Calculated properties

- Fe11O16Ti (space group No. 58): r2SCAN+U modulus of elasticity in shear 65 GPa, modulus of elasticity in tension 174 GPa
- 3R-niobium disulphide, double counting: following, kelvin: 600: r2SCAN+DMFT at 600 K, paramagnetic energy gap from paramagnetic DMFT 0.0 eV, DMFT mass enhancement 1.18 [observed: NbS2 (P63/mmc): band gap = 0 eV (a metal, no gap)]